Simulation summary

Compound & Space group & Case & Functional & Result & measured \\
\hline
orthorhombic ordered PbSnS$_{1.5}$Te$_{0.5}$ & Pmm2 & - & r²SCAN & lattice constant a 4.251 Å; lattice constant b 6.069 Å; lattice constant c 8.716 Å; density 6.466 g/cm³; mean distance to the nearest neighbour 2.874 Å; shortest distance from Sn to its first shell of neighbours 2.768 Å & - \\
CuMnO2 & P-1 & -0.5% uniaxial strain along [100] & r²SCAN & lattice constant a 2.864 Å; lattice constant b 3.132 Å; lattice constant c 5.894 Å; density 5.459 g/cm³; mean distance to the nearest neighbour 1.855 Å; shortest distance from Cu to its first shell of neighbours 1.832 Å & CuMnO2 (P-1): a = 2.88 Å (2 K, neutron powder diffraction, on the paper's own axes); unstrained CuMnO2 (crednerite, C2/m): density = 5.49 g/cm³ (calculated from cell) \\
orthorhombic TiVCr$_{2}$N$_{4}$ & Pmmm & at 4 GPa & r²SCAN & lattice constant a 2.947 Å; lattice constant b 4.177 Å; lattice constant c 5.899 Å; density 5.919 g/cm³; mean distance to the nearest neighbour 2.080 Å; shortest distance from N to its first shell of neighbours 2.072 Å & - \\
CsCr5Se8 & C2/m & - & r²SCAN & lattice constant a 19.04 Å; lattice constant b 3.694 Å; lattice constant c 9.233 Å; density 5.422 g/cm³; mean distance to the nearest neighbour 2.588 Å; β of the conventional cell 104.8 ° & - \\
orthorhombic SiO$_{2}$ & P2$_{1}$2$_{1}$2$_{1}$ & - & GGA-PBEsol & lattice constant a 7.036 Å; lattice constant b 7.134 Å; lattice constant c 7.135 Å; density 2.229 g/cm³; mean distance to the nearest neighbour 1.620 Å; shortest distance from O to its first shell of neighbours 1.620 Å & a = 7.09, b = 7.22, c = 7.3 Å (diffraction, on the paper's own axes), density = 2.239 g/cm³ (β-tridymite, 428 K) \\
orthorhombic CV$_{2}$ & Pbcn & at 5 GPa & r²SCAN & lattice constant a 4.484 Å; lattice constant b 5.713 Å; lattice constant c 4.977 Å; density 5.934 g/cm³; mean distance to the nearest neighbour 1.993 Å; shortest distance from V to its first shell of neighbours 1.993 Å & CV2 (Pbcn): a = 4.57, b = 5.742, c = 5.026 Å (diffraction, on the paper's own axes); CV2 (hexagonal L'3, P63/mmc) at ambient pressure: density = 5.62 g/cm³ (calculated from lattice constants, X-ray density) \\
orthorhombic ordered HfS$_{0.5}$Se$_{0.5}$Te & Pmm2 & at 2 GPa & r²SCAN & lattice constant a 3.775 Å; lattice constant b 12.11 Å; lattice constant c 7.285 Å; density 7.212 g/cm³; mean distance to the nearest neighbour 2.610 Å; shortest distance from Se to its first shell of neighbours 2.511 Å & - \\
trigonal B$_{6}$PAs$_{3}$Sb$_{2}$ & P3m1 & - & r²SCAN & lattice constant a 3.474 Å; lattice constant c 17.03 Å; density 5.262 g/cm³; mean distance to the nearest neighbour 2.077 Å & - \\
orthorhombic TiNbRu$_{2}$Co$_{2}$ & Imm2 & (010) plane strained biaxially by +0.75% & r²SCAN & lattice constant a 4.808 Å; lattice constant b 4.946 Å; lattice constant c 6.974 Å; density 9.227 g/cm³; mean distance to the nearest neighbour 2.552 Å; shortest distance from Ti to its first shell of neighbours 2.808 Å & - \\
Co2Cu4Al & C2/m & - & GGA-PBEsol & lattice constant a 10.50 Å; lattice constant b 2.589 Å; lattice constant c 6.192 Å; density 8.372 g/cm³; mean distance to the nearest neighbour 2.440 Å; β of the conventional cell 109.9 ° & - \\
Cu2ZnSnSe2Te2 & C2 & +0.75% uniaxial strain along [001] & r²SCAN & lattice constant a 13.19 Å; lattice constant b 5.895 Å; lattice constant c 5.946 Å; density 5.818 g/cm³; mean distance to the nearest neighbour 2.490 Å; shortest distance from Se to its first shell of neighbours 2.420 Å & - \\
trigonal Cd$_{2}$Hg$_{4}$S$_{3}$Se$_{3}$ & P3m1 & (0001) plane strained biaxially by +2.4% & r²SCAN & lattice constant a 4.380 Å; lattice constant c 20.49 Å; density 6.634 g/cm³; mean distance to the nearest neighbour 2.609 Å; shortest distance from Hg to its first shell of neighbours 2.586 Å; longest distance from Hg to its first shell of neighbours 2.696 Å & - \\
W3Ti2Si2C7 & R3m & - & r²SCAN & lattice constant a 3.198 Å; lattice constant c 57.99 Å; density 7.636 g/cm³; mean distance to the nearest neighbour 1.967 Å; shortest distance from W to its first shell of neighbours 1.983 Å; longest distance from W to its first shell of neighbours 2.088 Å & - \\
TaNbPd & P4/nmm & -3% biaxial strain in the (001) plane & r²SCAN & lattice constant a 3.192 Å; lattice constant c 9.730 Å; density 12.74 g/cm³; mean distance to the nearest neighbour 2.719 Å; shortest distance from Nb to its first shell of neighbours 2.786 Å; longest distance from Nb to its first shell of neighbours 3.378 Å & - \\
ThCr2Si2-type BaRh$_{2}$As$_{2}$ & I4/mmm & uniaxial strain ∥ [001]: +1% & r²SCAN & lattice constant a 4.042 Å; lattice constant c 13.16 Å; density 7.612 g/cm³; mean distance to the nearest neighbour 2.646 Å; shortest distance from As to its first shell of neighbours 2.448 Å; longest distance from As to its first shell of neighbours 2.448 Å & unstrained BaRh2As2 (tetragonal ThCr2Si2 type, I4/mmm): a = 4.053, c = 12.77 Å (single crystal X-ray diffraction) \\
palmierite-type Sr$_{3}$V$_{2}$O$_{8}$ & - & (0001) plane strained biaxially by +1.5% & HSE & lattice constant a 5.727 Å; lattice constant c 19.87 Å; density 4.348 g/cm³; mean distance to the nearest neighbour 1.878 Å; shortest distance from Sr to its first shell of neighbours 2.407 Å; longest distance from Sr to its first shell of neighbours 2.934 Å & unstrained Sr3V2O8 (R-3m): a = 5.62, c = 20.113 Å (powder, 295 K, X-ray diffraction) \\
trigonal Ga$_{4}$NAsSb$_{2}$ & P3m1 & - & r²SCAN & lattice constant a 3.983 Å; lattice constant c 13.28 Å; density 5.564 g/cm³; mean distance to the nearest neighbour 2.336 Å & - \\
Ru3NiAl4 & Cmmm & +1.6% uniaxial strain along [001] & r²SCAN & lattice constant a 5.847 Å; lattice constant b 11.69 Å; lattice constant c 3.049 Å; density 7.490 g/cm³; mean distance to the nearest neighbour 2.544 Å; shortest distance from Ni to its first shell of neighbours 2.583 Å & - \\
monoclinic ordered Hf$_{0.5}$Zr$_{0.5}$Mo$_{2}$O$_{8}$ & C2 & - & r²SCAN & lattice constant a 11.50 Å; lattice constant b 7.860 Å; lattice constant c 7.455 Å; density 5.304 g/cm³; mean distance to the nearest neighbour 1.829 Å; β of the conventional cell 122.3 ° & - \\
rhombohedral P & R-3m & - & HSE06+D3 & lattice constant a 8.411 Å; lattice constant c 11.17 Å; density 1.803 g/cm³; mean distance to the nearest neighbour 2.177 Å; shortest distance from P to its first shell of neighbours 2.177 Å; longest distance from P to its first shell of neighbours 2.178 Å & P (phase not stated): density = 1.82 g/cm³ (300 K) \\
AgCd2GaSe4 & Cm & -1% biaxial strain in the (010) plane & r²SCAN & lattice constant a 15.29 Å; lattice constant b 4.244 Å; lattice constant c 7.335 Å; density 5.581 g/cm³; mean distance to the nearest neighbour 2.506 Å; shortest distance from Ga to its first shell of neighbours 2.367 Å & unstrained AgCd2GaSe4 (orthorhombic wurtzite superstructure): density = 5.763 g/cm³ (calculated from lattice parameters) \\
monoclinic Sc$_{6}$BC & P2/m & (001) plane strained biaxially by +1.6% & r²SCAN & lattice constant a 6.170 Å; lattice constant b 3.305 Å; lattice constant c 8.427 Å; density 2.867 g/cm³; mean distance to the nearest neighbour 2.558 Å; shortest distance from B to its first shell of neighbours 2.413 Å & - \\
monoclinic CaNaAuGeS$_{4}$ & C2 & (010) plane strained biaxially by -1.5% & HSE & lattice constant a 9.230 Å; lattice constant b 7.155 Å; lattice constant c 6.874 Å; density 4.092 g/cm³; mean distance to the nearest neighbour 2.370 Å; shortest distance from Ca to its first shell of neighbours 2.863 Å & - \\
monoclinic ordered Sn$_{0.5}$Ge$_{0.5}$ & C2/m & (001) plane strained biaxially by +1.6% & r²SCAN & lattice constant a 14.53 Å; lattice constant b 4.403 Å; lattice constant c 7.454 Å; density 5.418 g/cm³; mean distance to the nearest neighbour 2.579 Å; shortest distance from Sn to its first shell of neighbours 2.672 Å & - \\